Calculated properties

formula  symmetry  system  functional  remark  result  experiment
intermetallic RuCuAl  F4̄3m  -  DFT-PBE  -  formation energy 0.2 eV per atom  -
C40 CrSi2  P6222  -  MACE-MPA-0 (machine-learned potential)  -  formation energy -0.3 eV per atom  formation enthalpy = -80 kJ/mol (298 K)
2H-SiC  P63mc  -1.5% biaxial strain in the (0001) plane  rSCAN  -  lowest optical phonon at the zone centre (negative if imaginary) 271.4 cm⁻¹  -
hafnium titanium sulfide HfTiS₄  P3̄m1  under biaxial strain of +1% in the (0001) plane  rev-vdW-DF2  -  volume 21 Å³ per atom  -
cinnabar-type HgSe  P3121  +4.5% biaxial strain in the (10-10) plane  DFT (LDA)  -  theoretical band gap 0.6 eV  unstrained HgSe (F-43m): band gap = 0.0 eV (zero-gap material)
dipotassium hexachlorotungstate (K₂WCl₆)  Fm3̄m  -  SevenNet-l3i5 (machine-learned potential)  -  formation energy -1.4 eV per atom  formation enthalpy = -1380 kJ/mol (single crystal, 298 K)
MoSeTe  P6₃mc  -  GW (G0W0@PBE)  -  theoretical band gap 0.9 eV  -
dolomite CaMgC₂O₆  -  under biaxial strain of -2.4% in the (0001) plane  r2SCAN+rVV10  -  energy relative to the unstrained cell 8.958 meV/atom; mean in-plane stress, positive in tension -5.562 GPa  -
barium titanium tin oxide Ba₃Ti₂SnO₉  Cmm2  ε_[010] = -1.2%, uniaxial  DFT-PBEsol  -  energy relative to the unstrained cell 1.691 meV/atom; uniaxial stress, positive in tension -3.269 GPa  -
norsethite BaMgC₂O₆  R3̄c  pressure: 16 GPa  DFT-PBE  -  electron effective mass 1.02 electron masses  -
LaYTaNbO₈  P2  under biaxial strain of +0.75% in the (001) plane  DFT-PBE  -  volume 13 Å³ per atom  -
tungsten niobium chromium nitride WNbCrN₃  R32  -  DFT-PBEsol  -  density of states within about 0.4 eV of the Fermi level 0.483 states/eV per atom; spin polarisation near the Fermi level 40.40 %; largest spin moment on one atom 1.437 μB  -
PbGeBr6  P312  -  rev-vdW-DF2  without LO-TO splitting  highest zone-center phonon 205 cm⁻¹  -
B-ditantalum pentoxide  C2/c  -  DFT-r2SCAN  -  volume 12 Å³ per atom  Ta2O5 (Pmmm): volume = 12.73 Å³/atom (diffraction)
diindium monoxide (In₂O)  Pn3̄m  -  r2SCAN+D3(BJ)  -  theoretical band gap 0.0 eV  -
Li4TiO4  Cmcm  +0.5% uniaxial strain along [001]  PET-OMat-S+D3(BJ) (machine-learned potential)  -  energy relative to the unstrained cell 0.100 meV/atom; uniaxial stress, positive in tension 0.633 GPa  -